First-principles data

| compound | space group | functional | remark | result | experiment |
|---|---|---|---|---|---|
| wolframite-type MoMgO4 | - | r2SCAN+U | - | calculated smallest direct gap 3.05 eV; calculated fundamental gap including spin–orbit effects 3.00 eV | MoMgO4 (C2/m): optical gap = 4.97 eV (the energy at which the edge's Urbach tails converge, from 100 to 500 K, by optical absorption, on a single crystal), band gap = 4.97 eV (single crystal, optical absorption edge) |
| stannite ZnCu2GeS4 | - | HSE06 hybrid DFT | - | calculated smallest direct gap 1.70 eV; theoretical density 4.32 g/cm^3; E_hull (compound itself excluded from the hull) 6 meV per atom | band gap = 2.25 eV (stannite, 300 K, direct), density = 4.354 g/cm³ (stannite, 300 K, X-ray) |
| calcium ruthenium vanadium oxide Ca12RuV7O32 | P1 | HSE06 hybrid DFT | - | calculated smallest direct gap 2.33 eV | - |
| Cs3ErTe3 | C2/m | HSE06 hybrid DFT | 4f levels left out | calculated smallest direct gap 2.93 eV; calculated fundamental gap including spin–orbit effects 2.74 eV | - |
| orthorhombic YLaO3 | Pnma | HSE06 hybrid DFT | - | calculated smallest direct gap 6.34 eV; calculated fundamental gap including spin–orbit effects 6.31 eV | - |
| perovskite CrYO3 | - | HSE06 hybrid DFT | - | calculated smallest direct gap 4.51 eV | - |
| CdAg2SiSe4 | I-42m | HSE06+D3 | - | calculated smallest direct gap 1.56 eV; calculated fundamental gap including spin–orbit effects 1.48 eV; theoretical density 5.66 g/cm^3; E_hull (compound itself excluded from the hull) 24 meV per atom | - |
| SnGe3O8 | P3221 | HSE06 hybrid DFT | - | calculated smallest direct gap 4.68 eV | - |
| Bi3SbTe6 | R-3m | HSE06+D3 | - | calculated smallest direct gap 0.46 eV; calculated fundamental gap including spin–orbit effects 0.11 eV; theoretical density 7.92 g/cm^3; E_hull (compound itself excluded from the hull) 2 meV per atom | - |
| Na6Mo10O33 | P-1 | r2SCAN meta-GGA | - | calculated smallest direct gap 3.45 eV | - |
| SrCoRuO5 | C2/c | HSE06 hybrid DFT | - | calculated smallest direct gap 2.12 eV; theoretical density 5.30 g/cm^3; E_hull (compound itself excluded from the hull) 25 meV per atom | - |
| tungsten oxide WO3 | P2_1/c | HSE06 hybrid DFT | - | calculated smallest direct gap 3.11 eV | WO3 (monoclinic, P21/c): band gap = 2.8 eV |
| Si2S | Cmcm | HSE06 hybrid DFT | - | calculated smallest direct gap 0.68 eV | - |
| Cd3Zn2TeSe4 | Imm2 | HSE06 hybrid DFT | - | calculated smallest direct gap 1.26 eV | - |
| GaS | R-3m | HSE06 hybrid DFT | - | calculated smallest direct gap 2.40 eV; calculated fundamental gap including spin–orbit effects 2.37 eV | GaS (3-layer polytype, R-3m): band gap = 2.55 eV (film, room-temperature photoluminescence) |
| K3OBr | Pm-3m | HSE06 hybrid DFT | - | calculated smallest direct gap 2.20 eV | - |